DFT results

According to SevenNet-0 (machine-learned potential), MnNi3 (Pmmn) has a volume of 11 Å^3/atom. Experiment gives MnNi3 (Pm-3m) a volume of 11.60 Å³/atom (diffraction). According to optB86b-vdW, orthorhombic Co$_2$Sn$_3$Pb (Fmm2) has a volume of 19 Å^3/atom.